HSE predicts that PtS [P42/mmc] has a mean atomic volume of 18.6 Å³/atom. Measurements on it find a volume of 18.36 Å³/atom (diffraction). GGA-PBEsol predicts that ordered Ge0.7Si0.3 [R3m] (+0.8% biaxial strain in the (11-20) plane) has a mean atomic volume of 22.1 Å³/atom. HISS predicts that V2FeW [P4/mmm] has a mean atomic volume of 13.0 Å³/atom. LDA gives Ru2Ni3Ag [P4/mmm] a mean atomic volume of 12.1 Å³/atom. LDA predicts that PbBi2SnO6 [R3] has a mean atomic volume of 15.5 Å³/atom. GGA-PBEsol gives LuSeF [Cmcm] a mean atomic volume of 20.1 Å³/atom. MS2 predicts that Al2NP [Pmn21] (at 3 GPa) has a mean atomic volume of 14.2 Å³/atom. HSE predicts that Nb3Ru6MnFe2 [Immm] has a mean atomic volume of 14.6 Å³/atom. GGA-PBEsol predicts that TiCu [Cmmm] has a mean atomic volume of 13.7 Å³/atom. As measured, TiCu (P4/mmm) has a volume of 14.08 Å³/atom (diffraction). BLYP gives CsRbAsBr5 [Imm2] a mean atomic volume of 45.3 Å³/atom. PET-OMat-S (machine-learned potential) predicts that Hg6SeTe5 [P3m1] has a mean atomic volume of 35.9 Å³/atom. GGA-PBEsol gives HgSe [P3221] (-1.5% uniaxial strain along [1-100]) a mean atomic volume of 25.2 Å³/atom. In the lab, unstrained HgSe (F-43m) shows a volume of 28.07 Å³/atom (diffraction).